Computed values

Au3Ag2Ca (space group #160) | HSE | calculated bandgap energy 0.00 eV
Lu2Ba2O5 (space group #46) | B3LYP+SOC | calculated bandgap energy 4.14 eV
Al2ScCNO (space group #166), +1.5% [11-20] uniaxial strain | AM05 (remark: doubtful: the gap is so narrow that the bands may be crossed or inverted) | calculated bandgap energy 0.12 eV
PbCaAg2Cl6 (space group #146) | r²SCAN | calculated bandgap energy 3.43 eV
ZnCN2 (space group #119) | r²SCAN | calculated bandgap energy 3.25 eV; vs measured: ZnCN2 (I-42d): band gap 4.32 eV (indirect gap)
Ba3Ca (space group Pmm2) | HSE | calculated bandgap energy 0.00 eV
GaCu2Ba (space group #166) | HSE | calculated bandgap energy 0.00 eV
wurtzite BeO (space group #186) | HISS+SOC | calculated bandgap energy 10.99 eV; vs measured: band gap 10.4 eV
SnAgCuY2 (space group #38), at 4 GPa | HSE | calculated bandgap energy 0.00 eV
AlInPt2Zn4 (space group #187) | r²SCAN | calculated bandgap energy 0.00 eV
In3Ga4P6As (space group R3m), +3% biaxial strain in the (0001) plane, other dimensions held | DSH | calculated bandgap energy 1.24 eV
GeSi3 (space group Cc), +3% uniaxial strain along [100], other dimensions held | r²SCAN | calculated bandgap energy 0.00 eV